Simulation summary

Compound  Symmetry  System  Theory  Remark  Result  lab value
Cu$_2$SrSiSe$_2$Te$_2$  C2  -  DFT-HSE06  -  volume 26 Å³ per atom  -
Hf2RuAu  Fm-3m  on the lattice of Hf2RuCu  SevenNet-l3i5 (machine-learned potential)  without LO-TO splitting  highest zone-center phonon 116 cm⁻¹  -
In3Al3GaSbAs6  Cm  -  DFT-r2SCAN  -  formation energy -0.4 eV per atom  -
BaSnO3  C2/m  -  r²SCANh+SOC  -  calculated smallest direct gap 3.796 eV  BaSnO3 (cubic perovskite, Pm-3m): smallest direct gap = 3.1 eV (single crystal, optical transmission)
Sr2ZnO2Cl2  C2/m  -  HLE16  -  electron effective mass 0.59 electron masses  -
Mn-Al-Sn compound MnAlSn  Pnma  -  DFT-r2SCAN  without LO-TO splitting  highest zone-center phonon 384 cm⁻¹  -
TaTi$_3$C$_2$As$_2$  P3m1  -  DFT-r2SCAN  -  density of states within about 0.2 eV of the Fermi level 0.466 states/eV per atom  -
Mo-W compound Mo$_2$W$_5$  R$\bar{3}$m  -  DFT-PBEsol  -  density of states within about 0.2 eV of the Fermi level 0.491 states/eV per atom; shear modulus (Hill average) 149.6 GPa; Young's modulus (Hill average) 386.8 GPa; elastic constant C11 505.1 GPa; elastic constant C12 207.3 GPa; elastic constant C13 221.0 GPa  -
KRhSe$_2$ (potassium rhodium selenide)  R3m  (0001) plane strained biaxially by -1.5%  rev-vdW-DF2  without LO-TO splitting  highest zone-center phonon 237 cm⁻¹  -
AlCu$_2$BSe$_4$  I$\bar{4}$  uniaxial strain ε = -1.5% along [001]  DFT-PBEsol  -  lowest optical phonon at the zone centre (negative if imaginary) 63.59 cm⁻¹  -
In2AlBAs4  Amm2  -  DFT-PBEsol  -  formation energy 0.0 eV per atom  -
YLiO$_2$ (yttrium lithium oxide)  R$\bar{3}$m  -  DFT-r2SCAN  -  electron effective mass 0.53 electron masses  -
Ca-Hg-Ni compound CaHgNi$_4$  F$\bar{4}$3m  -  LAK  doubtful: the cells may be in different spin or electronic states, so their differences needn't come from the stated change  volume 15 Å³ per atom  -
Zn$_2$AsI  I$\bar{4}$2d  -  DFT-r2SCAN  -  mean electronic relative permittivity 6.972; long-wavelength refractive index (mean over directions) 2.640  -
Ge$_3$S$_2$SeTe$_3$  R3  in the Hf$_3$S$_2$SeTe$_3$ lattice  rVV10  -  mean distance to the nearest neighbour 2.585 Å; mean distance from the Ge site to its 6 nearest neighbours 2.911 Å  -
Cs$_2$TeCl$_4$I$_2$  I4/mmm  at 3 gigapascals  DFT-r2SCAN  without LO-TO splitting  highest zone-center phonon 279 cm⁻¹  -